Ti2P4S [No. 187] by DFT (LDA) (remark: doubtful: it includes the strain energy of another functional's geometry) -> formation energy from the elements -0.13 eV per atom
Mg5SnO6 [No. 12] by DFT (PBE) -> formation energy from the elements -2.28 eV per atom
ordered PbHf0.5Ti0.5O3 [No. 25] by rSCAN -> formation energy from the elements -2.74 eV per atom
In2SiF6 [No. 225] by SCAN -> formation energy from the elements -2.69 eV per atom
W2GeSi3 [Amm2] by DFT (PBEsol) -> formation energy from the elements -0.32 eV per atom
YRu2P2 [No. 139] by SevenNet-l3i5 (machine-learned potential) -> formation energy from the elements -1.05 eV per atom
ordered PbS0.5Se0.5 [No. 166] by SevenNet-0 (machine-learned potential) -> formation energy from the elements -0.56 eV per atom
3R-MoTe2 [R3m] by PET-OMat-S (machine-learned potential) (remark: doubtful: it includes the strain energy of another functional's geometry) -> formation energy from the elements -0.27 eV per atom [experimental value: MoTe2 (P21/m): formation enthalpy -84 kJ/mol (powder, 298.15 K, quoted from O'Hare and Hope)]
HfCu [No. 8] by DFT (PBEsol) -> formation energy from the elements -0.14 eV per atom
HfGeSi2O8 [No. 5] by DFT (PBEsol) -> formation energy from the elements -2.56 eV per atom
ordered Bi2Te0.5Se2.5, two-dimensional structure by SevenNet-l3i5 (machine-learned potential) -> formation energy from the elements -0.37 eV per atom
LiGeSi [R3m] by TPSS (remark: doubtful: it includes the strain energy of another functional's geometry) -> formation energy from the elements -0.09 eV per atom
MoPBr [No. 187] by PBE+D3(BJ) -> formation energy from the elements -0.07 eV per atom
Sc4In3N7 [No. 160] by DFT (PBE) -> formation energy from the elements -0.94 eV per atom
CdFeO2 [No. 123] by rev-vdW-DF2 -> formation energy from the elements -1.03 eV per atom
Mo4AlSe8 [No. 216], started as Imm2 by DFT (PBE) (remark: doubtful: the cell's symmetry or starting geometry may have kept it from a lower structure) -> formation energy from the elements -0.63 eV per atom
ordered Hf0.5Zr0.5O2 [No. 65] by DFT (LDA) -> formation energy from the elements -3.76 eV per atom
CoPt3Si4 [No. 6] by optB88-vdW (remark: doubtful: it includes the strain energy of another functional's geometry) -> formation energy from the elements -0.56 eV per atom
Pb2YInSe5 [Cmc21] by MACE-MPA-0 (machine-learned potential) -> formation energy from the elements -0.92 eV per atom
CuZnCl4 [No. 115] by PBE+D3(BJ) -> formation energy from the elements -0.85 eV per atom
Co7Si4 [No. 187] by rSCAN (remark: doubtful) -> formation energy from the elements -0.25 eV per atom
ordered PbGe0.5Si0.5O4 [No. 6] by DFT (PBE) (remark: doubtful: it includes the strain energy of another functional's geometry) -> formation energy from the elements -1.29 eV per atom
ZrSeTe [No. 186] by optB88-vdW -> formation energy from the elements -1.11 eV per atom
PtPdSi2 [No. 31] by DFT (PBEsol) (remark: doubtful: it includes the strain energy of another functional's geometry) -> formation energy from the elements -0.68 eV per atom
Ga2Sb2PAs3 [Cm] by PBEsol+D3(BJ) (remark: doubtful: it includes the strain energy of another functional's geometry) -> formation energy from the elements -0.03 eV per atom
ordered Cd0.5Hg0.5S [No. 115] by PET-MAD-S 1.6+D3(BJ) (machine-learned potential) -> formation energy from the elements -0.56 eV per atom
ReSeTe [No. 187] by DFT (LDA) (remark: doubtful: it includes the strain energy of another functional's geometry) -> formation energy from the elements 0.07 eV per atom
α-Si3N4 [P31c] by RPBE+D3 (remark: doubtful: it includes the strain energy of another functional's geometry) -> formation energy from the elements -1.07 eV per atom [experimental value: formation enthalpy -828.9 kJ/mol (α)]
NaYF4 [R-3m] by PET-MAD-S 1.6+D3(BJ) (machine-learned potential) -> formation energy from the elements -4.00 eV per atom [experimental value: NaYF4 (alloy, P-6): formation enthalpy -2311 kJ/mol (298 K, oxide melt solution calorimetry)]
Bi3SbS6, sheet by MACE-MPA-0+D3(BJ) (machine-learned potential) -> formation energy from the elements -0.40 eV per atom
HfWSi4 [No. 38] by MACE-MPA-0 (machine-learned potential) -> formation energy from the elements -0.23 eV per atom
CsLiTa2O6 [Fm-3m] by MACE-MPA-0+D3(BJ) (machine-learned potential) -> formation energy from the elements -2.65 eV per atom